Computed values

cadmium copper oxide (CdCu7O8) in P3m1, #156, -1% (0001) biaxial strain
functional: DFT-r2SCAN
average volume per atom: 12 Å³/atom

intermetallic Ta2MoOs in Fm-3m, #225, +1.5% (111) biaxial strain
functional: DFT-r2SCAN
average volume per atom: 17 Å³/atom

Ca4Mg2As2BiSb in Cm
functional: DFT-r2SCAN
average volume per atom: 28 Å³/atom

rutile titania
functional: DFT-PBEsol
average volume per atom: 10 Å³/atom
experimental value: volume 10.39 Å³/atom (diffraction)

hafnium aluminum germanide (HfAlGe) in Cmcm, #63, +0.75% (001) biaxial strain
functional: SOGGA
average volume per atom: 17 Å³/atom

B2 rhodium aluminide
functional: TPSS
average volume per atom: 13 Å³/atom

C16H11BrO in P21/c, #14
functional: rVV10
average volume per atom: 10 Å³/atom
experimental value: volume 10.64 Å³/atom (153 K, diffraction)

intermetallic RePd12 in Im-3, #204
functional: PET-OMat-S (machine-learned potential)
average volume per atom: 16 Å³/atom

C7H5NO5 in P-1, #2, -1.5% (001) biaxial strain
functional: r²SCAN+D3(BJ)
average volume per atom: 9 Å³/atom
experimental value: unstrained C7H5NO5 (P-1): volume 9.91 Å³/atom (120 K, diffraction)

Cr2Ta2C3 in C2/m
functional: r²SCAN+rVV10
average volume per atom: 11 Å³/atom

intermetallic Mo3Ru3Ga2 in R3m, #160, +3% (0001) biaxial strain
functional: DFT-HSE06
average volume per atom: 15 Å³/atom

zirconium aluminum telluride (Zr3AlTe) in Cmcm, #63
functional: HSEsol
average volume per atom: 24 Å³/atom

hafnium vanadium tungsten oxide (HfV2WO10) in P4, #75, external pressure of 7.5 GPa
functional: DFT-HSE06
average volume per atom: 12 Å³/atom

niobium tin selenide (NbSn2Se6) in C2/m, #12
functional: rev-vdW-DF2
average volume per atom: 25 Å³/atom

BeCd5S2Te4 in P3m1, #156
functional: DFT (LDA)
average volume per atom: 28 Å³/atom

cesium calcium manganese telluride (Cs2CaMn2Te4) in C2/m, #12
functional: DFT-PBEsol
average volume per atom: 35 Å³/atom

Fr2NaLiSe2 in P-4m2
functional: DFT-r2SCAN
average volume per atom: 33 Å³/atom

O6RuSrTe in P312, #149, -2.25% (0001) biaxial strain
functional: DFT-HSE06
average volume per atom: 14 Å³/atom

Au2SeSiTe3Zn in P1, #1
functional: PET-MAD-S 1.6 (machine-learned potential)
average volume per atom: 29 Å³/atom

intermetallic V3RhPt4 in Amm2, #38
functional: DFT-PBEsol
average volume per atom: 14 Å³/atom

silver indium telluride in P3m1, #156, -0.8% (0001) biaxial strain
functional: DFT-PBEsol
average volume per atom: 33 Å³/atom
experimental value: unstrained AgInTe2 (I-42d): volume 33.02 Å³/atom (diffraction)

platinum in R-3m, #166
functional: DFT-HSE06
average volume per atom: 15 Å³/atom
experimental value: Pt (Fm-3m): volume 15.09 Å³/atom (diffraction)

intermetallic PtCo3Ag3Cu in P-4m2, #115
functional: DFT-PBEsol
average volume per atom: 14 Å³/atom

Ca2RuCoSn4 in Amm2, +0.5% biaxial strain in the (001) plane
functional: DFT-PBEsol
average volume per atom: 21 Å³/atom

Ca2ScIn9 in I4/mmm
functional: DFT-PBEsol
average volume per atom: 24 Å³/atom

intermetallic Ti2WAl2 in C2/m, #12, +1.2% (001) biaxial strain
functional: DFT-HSE06
average volume per atom: 16 Å³/atom

tetragonal tungstic oxide in P4/ncc, #130, uniaxial strain ∥ [001]: +1.5%
functional: vdW-DF3-opt1
average volume per atom: 14 Å³/atom
experimental value: unstrained WO3 (P4/ncc): volume 13.74 Å³/atom (diffraction)

intermetallic Mo3Pt5 in Cmmm, #65
functional: r²SCAN+D3(BJ)
average volume per atom: 15 Å³/atom

intermetallic MnCo in Pm-3m, #221, uniaxial strain ∥ [001]: +3%
functional: MEAM (force field)
average volume per atom: 11 Å³/atom

niobium titanium nitride (Nb2TiN3) in Immm, #71, +1.5% (100) biaxial strain
functional: DFT-r2SCAN
average volume per atom: 11 Å³/atom

As3B5PSb in R3m, #160, +1% (0001) biaxial strain
functional: DFT-r2SCAN
average volume per atom: 14 Å³/atom

NaLiZnS2 in I-4m2
functional: SCAN+rVV10
average volume per atom: 18 Å³/atom